Computed values

formula; space group; case; theory; result; experiment
Cs2AgCuO4; Amm2; -; r2SCAN+rVV10; calculated min. direct gap 1.62 eV; -
Lu₂Au₂Cd; P4/mbm; no spin; r²SCAN; "crystallographic density D_x 12.88 g/cm³; cohesive energy per atom 4.10 eV/atom; density of states at the Fermi level 0.70 per eV per atom"; -
VCo₂B₄; Immm; -; r²SCAN; V/N 7.7 Å3/atom; -
B2 cesium fluoride; -; -; r²SCAN; formation energy from the elements -2.78 eV/atom; CsF (cubic, Fm-3m): formation enthalpy = -553.5 kJ/mol (298 K)
Ti₃VC₂N₂; R3̄m; -; r²SCAN; V/N 9.5 Å3/atom; -
SiHF₃ (trifluorosilane); R3m; -; rev-vdW-DF2; "crystallographic density D_x 1.83 g/cm³; E_hull (compound itself excluded from the hull) -9 meV atom⁻¹"; -
Cs2TiS6; C2/c; -; r2SCAN+rVV10; calculated VBM–CBM gap 1.43 eV; -
CaNi₁₂B₆; R3̄m; -; r²SCAN; V/N 9.9 Å3/atom; volume = 10.22 Å³/atom (diffraction)